Simulation summary

formula & space group & case & functional & remark & result & measured \\
\hline
CdSnTi6 & Pmm2 & - & r²SCAN & - & theoretical density 6.024 g/cm^3; mean distance to the closest neighbouring atom 2.830 Å; a-axis length 4.783 Å; lattice constant b 5.686 Å; cell length c 5.253 Å; average Cd-site bond length (12 nearest neighbors) 2.944 Å & - \\
B13O2 & R-3m & - & LAK & doubtful: it includes the strain energy of another functional's geometry & E_form -0.05 eV atom⁻¹ & - \\
CSe2 & P4_2/mnm & p = 4 GPa, P41212 before relaxation & PET-MAD-S 1.6 (machine-learned potential) & doubtful: it includes the strain energy of another functional's geometry & relative enthalpy ΔH vs. the P42/mnm polymorph -19.14 meV per atom & - \\
chalcopyrite AlLiTe2 & - & - & GGA-PBEsol & - & theoretical density 4.064 g/cm^3; mean distance to the closest neighbouring atom 2.653 Å; a-axis length 6.341 Å; cell length c 11.75 Å; average Al-site bond length (4 nearest neighbors) 2.624 Å & a = 6.351, c = 11.691 Å \\